We ran DFT (PBEsol) on YTaO4 (P-4m2) (at 2.5 GPa) and found that its volume is 11.1 Å³ per atom. Experiment gives YTaO4 (P2/c) at ambient pressure a volume of 12.21 Å³/atom (diffraction). When PtNiNb5Ti (Pmm2) ((100) in-plane biaxial strain of -1.5%) is calculated with DFT (PBEsol), the density of states within about 0.2 eV of the Fermi level is 0.796 states/eV per atom, the energy relative to the unstrained cell is 9.827 meV/atom and the mean in-plane stress, positive in tension is -6.703 GPa. When HfBa2Se4 (I4/mmm) is calculated with MACE-MPA-0 (machine-learned potential), the energy of formation is -1.75 eV per atom. When In3AuZr2 (R-3m) is calculated with PET-OMat-S (machine-learned potential), the energy of formation is -0.24 eV per atom. When tetragonal LaVO4 (I41/amd) (+1% uniaxial strain along [100]) is calculated with HSE06+BSE (remark: doubtful), the binding energy of the lowest direct exciton is 1.099 eV, the energy of the lowest bright exciton is 3.939 eV and the refractive index at 589 nm with excitons is 2.109. When Au2NpGe2 (I4/mmm) is calculated with PBEsol+SOC (remark: not the ground state), the net moment is 0.73 μB per atom. When SnTi3 (P6_3/mmc) (in the unit cell of Hf3Sn) is calculated with DFT (LDA), the density of states within about 0.2 eV of the Fermi level is 1.474 states/eV per atom. When Pb2CaS3 (I4/mmm) is calculated with SevenNet-l3i5 (machine-learned potential), the energy of formation is -1.07 eV per atom.